DFT results

| formula | space group | case | theory | remark | result | expt. |
|---|---|---|---|---|---|---|
| As1 C8 Si9 | R3m | pair in the far arrangement | r²SCAN | - | cell length a 9.509 Å; unit-cell parameter c 15.49 Å; shortest As···As pair distance d<sub>min</sub> 5.063 Å | - |
| In1 Se2 Ta1(11-20) slab | P-6m2 | 10.2-Å-thick slab | GGA-PBE | - | work function φ 4.26 eV | - |
| Heusler MnCo2Sb | Fm-3m | (110) surface, 4.2 Å film | r²SCAN+rVV10 | doubtful | work function φ 4.30 eV | - |
| cubic zirconium carbide(001) slab | - | 14.0-Å-thick slab | GGA-PBEsol | - | work function φ 4.05 eV | ZrC (Fm-3m): work function 3.5 eV |
| stannite Cu2HgSiTe4 | I-42m | neutral Cu-on-Hg antisite, 32-atom cell | GGA-PBE | - | mean outward relaxation of the nearest neighbours around the defect -0.212 Å; maximum host-atom displacement Δr<sub>max</sub> 0.215 Å | - |
| 8H-zinc sulfide | - | - | GGA-PBEsol | - | cell length a 3.782 Å; unit-cell parameter c 24.73 Å | a = 3.82, c = 24.96 Å (8H) |
| SiC | P63mc | B substituting for C (site 1 of 2), under +4.5% of biaxial strain in the (0001) plane, 25% B | GGA-PBE | - | cell length a 3.233 Å; unit-cell parameter c 10.44 Å; mean dopant–neighbour distance over the 4 closest atoms 2.047 Å; change in average atomic volume 3.829 % | - |
| rock-salt barium sulfide | Fm-3m | neutral barium self-interstitial, periodic cell with 32 atoms | GGA-PBEsol | - | maximum host-atom displacement Δr<sub>max</sub> 0.454 Å | - |